Calculated properties

Q: What does DFT (r2SCAN) give for GeSi3O8 [C2] (+2.4% biaxial strain in the (001) plane)?
A: The largest O–ligand distance in the first coordination shell is 1.740 Å.

Task: estimate the DFT (PBE) result for w-BN [#186] ((0001) plane strained biaxially by +0.75%).
Answer: cell volume per atom 6.1 A^3/atom
In the lab, unstrained BN (F-43m) shows a volume of 5.91 Å³/atom (diffraction).